Crystal, Symmetry, Case, Theory, Result, observed
orthorhombic Cu₃Rh, "Cmmm, orthorhombic", -, DFT (PBEsol), energy of formation 0.04 eV/atom, -
ScGa3O6, Cm, -, DFT (PBEsol), calculated band gap 2.43 eV, -
spinel cadmium aluminum sulfide, "Fd3̄m, cubic", -, hybrid DFT (HSE06), calculated band gap 3.54 eV, "CdAl2S4 (I-4): band gap = 3.82 eV (single crystal, 295 K, transmittance and reflectance)"
tetragonal CoCdTe₂, "P4̄m2, tetragonal", keeping the CdMnTe₂ lattice, DFT (PBE), mean distance to the nearest neighbour 2.729 Å; mean distance from the Co site to its 4 nearest neighbours 2.663 Å, -
SnTiS₃Se, -, "atomically thin sheet, under an in-plane biaxial strain of +2%", PBEsol+SOC, calculated band gap 0.00 eV, -
trigonal ordered ZnS₀.₇₅Se₀.₂₅, "P3m1, trigonal", under biaxial strain of +0.5% in the (0001) plane, DFT (PBEsol), strain normal to the (0001) plane -0.312 %, -
cubic TiPtLa₂S₆, "Fm3̄m, cubic", -, DFT (r2SCAN), energy of formation -1.46 eV/atom, -
tetragonal AlGaIn₂Sb₄, "P4̄m2, tetragonal", under biaxial strain of +1.2% in the (001) plane, MACE-MPA-0 (machine-learned potential), volume 33.1 Å³/atom, -
monoclinic PtTiTe₄, "P2/m, monoclinic", -, PBE+D3(BJ), density of states within about 0.2 eV of the Fermi level 0.586 states/eV per atom; spin polarisation near the Fermi level 19.99 %; largest spin moment on one atom 0.188 μB, -
VSnSe4, P-3m1, spins alternating (10-10) planes, PBE+D3(BJ), net moment 0.00 μB/atom, -
cubic Nb₃Mg, "Pm3̄n, cubic", under biaxial strain of +1% in the (001) plane, PET-OMat-S (machine-learned potential), volume 18.8 Å³/atom, -
rhombohedral VGe₂Bi, "R3m, rhombohedral", -, DFT (PBE), density of states within about 0.2 eV of the Fermi level 0.636 states/eV per atom; mean Fermi velocity 2.946 10⁵ m/s; spin polarisation near the Fermi level -0.63 %; largest spin moment on one atom 1.201 μB, -